## Si₂O₃Br₂ in No. 80
r²SCAN results
mass density: 2.85 g cm⁻³
energy above the lowest-energy combination of other phases: 42 meV per atom
E_coh: 5.16 eV atom⁻¹

## FeMnRbF₆ in No. 47
r2SCAN+rVV10 results
calculated smallest direct gap: 0.44 eV

## cubic perovskite thallium manganese trichloride
HSE results
calculated smallest direct gap: 5.14 eV

## RbAuI4 in P21/c
HSE results
calculated VBM–CBM gap: 1.59 eV

## dithallium sulfide in No. 157
r2SCAN+rVV10 results
mass density: 8.43 g cm⁻³
energy above the lowest-energy combination of other phases: -84 meV per atom
E_coh: 3.01 eV atom⁻¹
experiment: Tl2S (R-3): density 8 g/cm³ (288 to 298 K), cohesive energy 2.52 eV per atom (heats of formation)

## Al₅Au₄U in No. 119
the learned potential PET-OMATPES, at its own relaxed structure and not DFT's results
MLIP-relaxed volume: 20.38 Å^3/atom
E_f (MLIP energies, MLIP-relaxed geometries): -0.364 eV atom⁻¹
energy relative to competing phases from a machine-learning potential at its own optimized geometries: 141 meV per atom

## chromium(III) nitride in No. 186
GGA-PBE results
formation energy from the elements: -0.51 eV atom⁻¹
experiment: CrN (rock salt (B1), Fm-3m): formation enthalpy -28.2 kcal/mol (298 K)

## Mn₄As₂S in No. 119
r²SCAN results
formation energy from the elements: -0.60 eV atom⁻¹

## AlBiO₃ in No. 148
HSE results
calculated VBM–CBM gap: 4.07 eV

## PtLi₆Na₂O₆ in No. 148
HSE results
calculated smallest direct gap: 3.80 eV

## VCoO₃ in No. 63
r²SCAN results
highest magnetic moment on any atom: 2.45 μ_B
magnetisation μ_0M: 0.67 T
lowest energy among non-FM spin configurations, referenced to FM: 3 meV per magnetic atom

## BeB₆ in No. 12
GGA-PBE results
V/N: 6.9 Å^3/atom

## Al₃ScCO₄ in No. 160
r²SCAN results
V/N: 10.4 Å^3/atom

## Tl₃RbBr₂Cl₂ in No. 166, gap: HSE06, wavelength: 589, thickness: 500
an independent-particle absorption spectrum (r2SCAN+rVV10, shifted to HSE06's gap) results
calculated absorption onset relative to the band gap: 0.00 eV
difference in optical absorption threshold between polarizations: 0.01 eV
α(589 nm): 0.00 per μm
maximum theoretical power conversion efficiency (PCE) of a solar absorber layer 500 nm thick: 0.8 %
n at 589 nm: 2.25
optical birefringence at 589 nm: 0.056

## strontium hafnium oxide in No. 167
DD-r2SCANH with spin-orbit coupling results
DD-r²SCANH direct–fundamental gap difference E_g,dir − E_g: 0.00 eV

## TiThBa₂O₆ in No. 225
HSE results
V/N: 15.4 Å^3/atom

## CrGa₂HgCl₈ in No. 2
r2SCAN+U results
calculated smallest direct gap: 1.71 eV

## Cd3N2 in R-3c
r²SCAN results
formation energy from the elements: 0.43 eV atom⁻¹
experiment: Cd3N2 (Ia-3): formation enthalpy 0.345 eV/atom (298 K)

## OsTh₅As₄ in No. 129
GGA-PBE results
mass density: 10.21 g cm⁻³
energy above the lowest-energy combination of other phases: 36 meV per atom
E_coh: 6.31 eV atom⁻¹
Fermi-level density of states: 0.66 per eV per atom

## tungsten(IV) chloride in No. 12
HSEsol results
V/N: 25.2 Å^3/atom

## Pd₃Na₂O₄ in No. 71
HSE results
formation energy from the elements: -0.91 eV atom⁻¹

## NaAl2H7 in Imma
r²SCAN results
formation energy from the elements: -0.14 eV atom⁻¹

## Ba2TaO3N in Cmcm
r²SCAN results
V/N: 16.3 Å^3/atom

## cubic zinc thioindate
GGA-PBE results
V/N: 22.1 Å^3/atom
experiment: volume 21.21 Å³/atom (diffraction)